formula; space group; case; theory; remark; result; observed
tetragonal YOCl (yttrium oxide chloride); P4/nmm, #129; -; DFT (PBE); doubtful: it includes the strain energy of another functional's geometry; heat of formation -3.06 eV per atom; formation enthalpy = -1020 kJ/mol (powder, 298 K, oxide melt drop solution calorimetry)
tetragonal Mg2ZnO3; I4/mmm, #139; N-on-O substitution (next to 2 Mg and 4 Zn), doped with 16.7% nitrogen and biaxially strained by +0.75% in the (001) plane; SCAN; doubtful: the moment doesn't fit the electron count, so bands are partly filled on this k-mesh; "total spin moment m_s of the cell 0.818 Bohr magnetons; max. atomic spin moment m_s 0.313 Bohr magnetons"; -
tetragonal BaPd2PSb; P4mm, #99; -; MS2; -; calculated E_gap 0.00 eV; -
WSSe; -; two-dimensional crystal; GFN1-xTB (tight binding); -; calculated E_gap 2.10 eV; -
theta-aluminum(III) oxide; -; (100) slab, d_slab = 5.8 Å; PW91; -; VBM depth below vacuum 7.18 eV; -
laitakarite (Bi4Se3); R-3m; neutral Se vacancy (6-fold site), 28-atom cell, Se-rich; PBEsol+D3; -; formation energy 2.34 eV; -
monoclinic Mg2CdHg2S2Te3; Cm, #8; (010) slab, d_slab = 8.7 Å; DFT-LDA; -; EA 4.24 eV; -
orthorhombic In2Ga3P5; Imm2, #44; (100) slab, d_slab = 8.0 Å; DFT (PBE); -; VBM depth below vacuum 5.33 eV; -
hexagonal CoAg; P-6m2, #187; (11-20) slab, d_slab = 6.7 Å; DFT (PBE); -; net magnetic moment μ 0.85 μB per atom; -
TaPO5; -; (100) film, about 10 Å thick (on the ordered crystal's own axes), with Se for the outermost O; DFT (PBEsol); -; EA 4.74 eV; -
monoclinic In4B2AsP5; Cm, #8; -; DFT (PBEsol); -; atomic volume 20.3 Å³/atom; -
AlN; Fm-3m; -; SevenNet-l3i5 (machine-learned potential); -; heat of formation -1.28 eV per atom; AlN (P63mc): formation enthalpy = -318 kJ/mol, or -1.648 eV/atom (298.15 K)
rhombohedral Zr3CN; R3c, #161; O-on-C substitution, 1 of 6 replaced; r2SCAN meta-GGA; -; "unit cell dimension a 5.691 Å; c-axis lattice parameter 15.90 Å; mean dopant-site bond length (CN = 6) 2.320 Å; relative variation of the volume per atom -0.641 %"; -
trigonal LaAgZnAs2; P3m1, #156; -; PET-MAD-S 1.6 (machine-learned potential); -; heat of formation -0.81 eV per atom; -
wulfenite (lead molybdenum oxide); -; -; HSE06@PBE; -; calculated smallest valence-to-conduction band gap at the same k-point 4.281 eV; -
CuO; P63mc; (10-10) surface, 10.6 Å film; DFT (PBEsol); -; work function φ 5.80 eV; CuO (tenorite, C2/c): work function = 5.3 eV